Simulation summary

| crystal | space group | system | functional | remark | result | measured |
|---|---|---|---|---|---|---|
| TiRhAs | Pnma | (210) surface | DFT-r2SCAN | - | E_vac − EF 4.37 eV | - |
| CoFeGeV | F-43m | - | DFT-r2SCAN | - | max. atomic moment 1.21 μB; spontaneous magnetization 0.50 T; absolute spin polarisation at the Fermi level 90 %; magnetic energy difference ΔE = E_other − EFM (lowest-energy other order) 15 meV per magnetic atom | CoFeGeV (alloy, Im-3m): saturation moment per atom 0.4481 μB (100 K, magnetization isotherm to 3 T) |
| SrMg5Sn2 | Immm | - | DFT-r2SCAN | - | volume 26.5 Å³/atom | - |
| STeV | C2/m | - | r²SCAN+rVV10 | the magnetic order is undecided | net magnetization 0.00 μB/atom | - |